DFT results

| Crystal | Symmetry | Case | measured | Theory | Remark | Mean atomic volume [Å³/atom] |
|---|---|---|---|---|---|---|
| Al₆N₅As | R3 | (0001) in-plane biaxial strain of +0.5% | - | DFT-r2SCAN | - | 12.1 |
| SnHf₂S₄Se₂ | P3m1 | under 1 GPa | - | rev-vdW-DF2 | - | 22.7 |
| C₁₆H₄Cl₄As₄ | P1̄ | under 1.5 GPa | - | rVV10 | - | 14.0 |
| SnAgSb | F4̄3m | - | - | DFT-PBEsol | - | 25.4 |
| Al₃PO₇ | R3m | - | - | MACE-MPA-0 (machine-learned potential) | - | 10.4 |
| ScIn3S6 | R-3 | - | - | DFT-HSE06 | - | 21.8 |
| Pb₅STe₄ | Imm2 | - | - | DFT-PBEsol | - | 32.3 |
| SnCdCu₂Te₄ | I4̄2m | under uniaxial strain of +3% in the [100] direction | - | SOGGA | - | 29.3 |
| AlGaBAs₂P | P2₁ | - | - | PET-OMat-S+D3(BJ) (machine-learned potential) | - | 18.6 |
| AgTa₂ | Fmmm | - | - | DFT-PBEsol | - | 17.2 |
| Pb₂BiScBa₂O₉ | Cmmm | - | - | DFT-r2SCAN | - | 15.0 |
| layered NbLiO₂ | - | under uniaxial strain of -3.6% in the [112̄0] direction | unstrained NbLiO2 (P63/mmc): volume = 9.66 Å³/atom (diffraction) | DFT-r2SCAN | - | 9.3 |
| Nb₅Ba₂O₉ | P4/mmm | - | volume = 13.29 Å³/atom (diffraction) | SevenNet-l3i5 (machine-learned potential) | - | 13.9 |
| NbMoHf | P3m1 | - | - | SCAN+rVV10 | - | 17.9 |
| Bi₄P₃Se | Pm | - | - | DFT (LDA) | - | 25.2 |
| Pb₂CaTe₃ | Immm | under uniaxial strain of -0.5% in the [010] direction | - | PET-OMat-S (machine-learned potential) | - | 34.6 |
| TaScO₄ | Cmmm | under uniaxial strain of -2% in the [010] direction | - | rSCAN | - | 11.7 |
| UAu2 | P6/mmm | - | volume = 20.31 Å³/atom (diffraction) | DFT (LDA) | not the ground state | 18.9 |
| CdZn₂CuSc₃Si₂ | Amm2 | - | - | DFT-PBEsol | - | 16.6 |
| Hf₃Nb₃GeSi₂ | P6̄2m | - | - | PET-OMat-S (machine-learned potential) | - | 18.0 |
| TaPd6Zn | P4/mmm | at 6 GPa | - | PET-OMat-S (machine-learned potential) | - | 14.8 |
| SnPt₃Sb₂ | Cmcm | - | - | SOGGA11 | - | 20.6 |
| Ni₃Pt₃FeMn | C2/m | - | - | DFT-PBEsol | - | 12.7 |
| Co₅Mn₃ | Pmm2 | (001) in-plane biaxial strain of +4.5% | - | DFT-PBEsol | doubtful | 10.6 |
| Sn₂S₃Te | P3m1 | - | - | HSE06+D3(BJ) | - | 23.7 |
| NiSi | Pmmn | - | NiSi (Pnma): volume = 12.10 Å³/atom (diffraction) | DFT-PBEsol | - | 11.3 |
| Ni₄Hf₈As₃P | Cm | (001) in-plane biaxial strain of +0.75% | - | DFT-r2SCAN | - | 16.9 |
| Hg₃BeSeTe₃ | Amm2 | - | - | MACE-MPA-0+D3(BJ) (machine-learned potential) | - | 30.1 |
| Ti4Mg3 | I4/mmm | - | - | DFT-PBEsol | - | 18.7 |
| Hg2Mg2STe3 | Pmmm | - | - | MACE-MPA-0 (machine-learned potential) | - | 26.8 |
| D019 Ir₃Mo | - | (0001) in-plane biaxial strain of -1% | unstrained Ir3Mo (P63/mmc): volume = 14.29 Å³/atom (diffraction) | DFT-r2SCAN | - | 14.3 |
| Al₄IrCaSi₂ | P4/mmm | - | - | DFT-PBEsol | - | 17.9 |